Crystal & Space group & Functional & Remark & Pressure coefficient of the highest-frequency mode [cm-1/GPa] & Grüneisen constant of the highest-frequency vibration & Minimum mode Grüneisen parameter γ_min (ω ≥ 50 cm-1) & Bulk modulus B [GPa] & lab value \\
\hline
Y2Mo4O15 & P2_1/c & r²SCAN & - & 5.4 & 0.24 & -1.4 & 43 & - \\
Sr2Al6O11 & Pnnm & r²SCAN & - & 6.1 & 0.76 & -0.03 & 121 & - \\
SrPtSb & P-6m2 & r²SCAN+rVV10 & - & 3.3 & 1.06 & 1.06 & 62 & - \\
Mn2CoAl & F-43m & r²SCAN & - & 4.5 & 1.34 & 1.34 & 104 & - \\
TeSe2 & R-3m & r²SCAN+rVV10 & - & 4.5 & 0.42 & 0.1 & 21 & - \\
Nb3Co2Si & Fd-3m & r²SCAN & In frozen waves, with the same functional and other k-points, the mode nearest to the one at 284 cm⁻¹ lies at 272, so that frequency is doubtful & 3.2 & 1.59 & -0.4 & 202 & - \\
CuO & P4_2/mmc & r²SCAN & - & 4.1 & 1.07 & -0.07 & 159 & - \\
K2LiAlH6 & R-3m & r²SCAN & - & 35.4 & 0.65 & 0.26 & 28 & - \\
ordered HgTe0.75S0.25 & P-4m2 & r²SCAN+rVV10 & - & 6.3 & 1.38 & 1.3 & 47 & - \\
TaNiP & Pnma & r²SCAN & - & 2.7 & 1.56 & 1.5 & 247 & - \\
hexagonal close-packed Al & - & r²SCAN & - & 7.2 & 1.85 & 1.8 & 88 & Al (Fm-3m): bulk modulus 75 GPa (pure, soft) \\
ABW-type CsAlSiO4 & - & r²SCAN & - & 7.7 & 0.33 & -1.3 & 49 & bulk modulus 42 GPa (293 K, synchrotron powder diffraction to 10 GPa) \\
Al4GeO8 & C2/m & r²SCAN & - & 4.6 & 0.93 & -0.79 & 185 & - \\
ordered ScSe0.2S0.8 & R-3m & r²SCAN & - & 5.3 & 1.64 & 1.4 & 102 & - \\
RhSbS & P2_13 & r²SCAN & - & 3.1 & 1.16 & 0.7 & 131 & - \\
dolomite-type BaTi(BO3)2 & - & r²SCAN & - & 7.2 & 0.50 & -2.8 & 86 & - \\